Calculated properties

Calculations on GdFe3(BO3)4 (space group R32) with r2SCANh yield a theoretical band gap of 3.25 eV.

Calculations on trirutile zinc antimonate (structure relaxed at the r²SCAN level) with LC-ωPBE yield a theoretical band gap of 8.17 eV. Experimentally, ZnSb2O6 (P42/mnm) has a band gap of 3.35 eV (powder, UV-vis diffuse reflectance).

Calculations on sillenite-type Bi₁₂TiO₂₀ with RPBE yield a theoretical band gap of 2.60 eV. Experimentally, it has an optical gap of 2.9 eV (sillenite, approximate absorption edge).

With LC-ωPBE, we obtain for rhombohedral Bi2Te3 (space group R-3m) (on the r2SCAN+rVV10 structure) a theoretical band gap of 4.45 eV. As measured, it has a band gap of 0.17 eV (rhombohedral tetradymite).

Calculations on Tb₄GaSbS₉ (space group Aea2, #41) (structure relaxed at the r²SCAN level) with PBE0 (remark: 4f levels left out) yield a theoretical band gap of 3.81 eV. Experiment gives Tb4GaSbS9 (Aea2) a band gap of 2.44 eV (orthorhombic).

Calculations on Ba3GeS5 (space group Pnma) (on the r2SCAN+rVV10 structure) with r2SCAN0 yield a theoretical band gap of 4.12 eV. In the lab, it shows a band gap of 3.0 eV (orthorhombic, single crystal).

Calculations on Na₃WO₄Cl (space group P4/nmm, #129) (structure relaxed at the r²SCAN level) with B3LYP yield a theoretical band gap of 6.57 eV.

With PBE0, we obtain for the thallium chromium selenide TlCr₅Se₈ (space group C2/m, #12) a theoretical band gap of 1.55 eV.

Calculations on AgAsSe₂ (space group R3̄m, #166) with B3LYP yield a theoretical band gap of 0.78 eV. Experiment gives AgAsSe2 (rocksalt (B1), Fm-3m) a band gap of 0.9 eV.

Calculations on lithium triniobate (LiNb₃O₈) (space group P2₁/c, #14) with HSE06 yield a theoretical band gap of 4.73 eV. Experiment gives it a band gap of 3.71 eV (powder, diffuse reflectance).

With HISS, we obtain for chalcopyrite copper iron sulfide (structure relaxed at the r²SCAN level) a theoretical band gap of 2.05 eV. In experiments on CuFeS2 (I-42d), the band gap is 0.53 eV (chalcopyrite).

Calculations on sodium beta-alumina (NaAl₁₁O₁₇) (space group P6₃/mmc, #194) with PBEsol yield a theoretical band gap of 4.58 eV. As measured, it has a band gap of 6.0 eV (β-alumina).